First-principles data

Crystal & Space group & Theory & Result & expt. \\
\hline
stannite CuZn2InS4 & I-42m & HSE06 & calculated minimum direct band gap 2.04 eV & - \\
AcAgSe$_2$ & P2$_1$/c & r2SCAN & calculated minimum direct band gap 1.37 eV & - \\
SrY$_2$O$_4$ & Pnma & HSE06 & calculated minimum direct band gap 5.33 eV; mass density 5.36 g cm⁻³; decomposition energy ΔE$_d$ (compound minus competing phases) 1 meV atom⁻¹ & band gap = 6.1 eV (vacuum-ultraviolet reflectance), density = 5.28 g/cm³ (ceramic, 298 K, bulk density of sintered sample, 98.8% dense) \\
BaTeO$_3$ & P2$_1$/m & HSE06 & calculated minimum direct band gap 3.89 eV; calculated electronic band gap E$_g$ with SOC included 3.89 eV; mass density 5.50 g cm⁻³; decomposition energy ΔE$_d$ (compound minus competing phases) -28 meV atom⁻¹ & smallest direct gap = 3.8 eV (powder, diffuse reflectance), optical gap = 3.8 eV (from a Tauc plot for direct transitions, at an unstated temperature, by diffuse reflectance, on a powder) \\
K$_2$CuTaSe$_4$ & Fddd & r2SCAN & calculated minimum direct band gap 2.30 eV & - \\
CdAlSbS & I2$_1$2$_1$2$_1$ & HSE06 & calculated minimum direct band gap 1.37 eV; mass density 4.44 g cm⁻³; decomposition energy ΔE$_d$ (compound minus competing phases) 55 meV atom⁻¹ & - \\
Cu$_2$ZnGeTe$_3$S & Cm & HSE06 & calculated minimum direct band gap 0.66 eV & - \\
Rb$_3$TaO$_4$ & Pnma & HSE06 & calculated minimum direct band gap 5.05 eV; calculated electronic band gap E$_g$ with SOC included 5.01 eV; mass density 4.64 g cm⁻³; decomposition energy ΔE$_d$ (compound minus competing phases) -102 meV atom⁻¹ & - \\
MnFe$_2$Cl$_8$ & C2/m & r2SCAN+U+rVV10 & calculated minimum direct band gap 2.12 eV & - \\
Bi$_2$Sn$_3$Te$_6$ & R$\bar{3}$m & HSE06 & calculated minimum direct band gap 0.57 eV & - \\
ZnHPO$_4$·H$_2$O & P1 & HSE06 & calculated minimum direct band gap 6.79 eV & - \\
Y$_5$Mo$_2$O$_{12}$ & C2 & r2SCAN+U & calculated minimum direct band gap 1.25 eV; calculated electronic band gap E$_g$ with SOC included 1.24 eV & - \\